DFT results

Crystal, Symmetry, System, Method, Remark, Result, lab value
Bi2Te3, R-3m, -1.5% biaxial strain in the (0001) plane, PBE+D3(BJ), -, "orientationally averaged effective hole mass (harmonic average) 0.057 m₀; total energy per atom referenced to zero strain 3.356 meV atom⁻¹; average in-plane normal stress (+ tensile, − compressive) -1.035 GPa", unstrained Bi2Te3 (R-3m): hole mass = 0.21 m_e (300 K)
tetragonal tungsten disilicide, I4/mmm, -1.2% uniaxial strain along [110], PET-OMAD-S (machine-learned potential), -, total energy per atom referenced to zero strain 2.587 meV atom⁻¹; uniaxial stress (tension positive) -5.213 GPa, -
niobium phosphide, I4_1md, -2% biaxial strain in the (001) plane, DFT-PBE, -, "total energy per atom referenced to zero strain 15.20 meV atom⁻¹; average in-plane normal stress (+ tensile, − compressive) -7.358 GPa", -
TiWO5, I4mm, -, DFT-PBE, -, mass density 4.160 g/cc; average nearest-neighbor distance 1.861 Å; unit-cell parameter a 5.175 Å; c-axis length 9.290 Å; avg. NN distance at the Ti site (5 neighbors) 1.899 Å, -
NiCu3As2, P-4m2, on the lattice of PtCu3As2, WC, -, calculated bandgap energy 0.00 eV, -
ScGe2SbTe5, P3m1, +1.6% uniaxial strain along [1-100], rev-vdW-DF2, -, average transverse strain -0.424 %, -
MnN, P63/mmc, -, DFT (r2SCAN), not the ground state; doubtful: it includes the strain energy of another functional's geometry, ΔE relative to the WZ phase -150.8 meV atom⁻¹, -
B2 CoFe, -, -, LAK, -, density of states within about 0.2 eV of the Fermi energy 0.304 states/eV per atom; average band velocity magnitude at EF 7.393 10⁵ m/s; DOS spin polarization near EF -16.57 %; largest single-site spin moment (m_max) 3.045 Bohr magnetons, "ordered moment = 2.8 μB (for Fe, ordered alloy, approximate, neutron diffraction and magnetization)"
EuCaMn4P4, P2/m, +1.6% biaxial strain in the (001) plane, DFT-PBE, -, "largest single-site spin moment (m_max) 6.416 Bohr magnetons; total energy per atom referenced to zero strain 4.931 meV atom⁻¹; average in-plane normal stress (+ tensile, − compressive) 2.961 GPa", -
Y4Bi3Sb, Pm-3m, +4.5% shear strain between [110] and [001], DFT-PBE, -, average nearest-neighbor distance 3.148 Å; shortest Bi nearest-neighbour distance 3.148 Å; maximum first-shell bond length around bismuth 3.148 Å, -
Ruddlesden-Popper strontium orthostannate, I4/mmm, -2.4% biaxial strain in the (100) plane, HSE06@PBE, -, calculated bandgap energy 4.87 eV, "unstrained Sr2SnO4 (Cmce): optical gap = 4.6 eV (roughly, at an unstated temperature, by optical absorption)"
SnGeSSe, -, 2D sheet, DFT (LDA), -, calculated bandgap energy 0.85 eV, -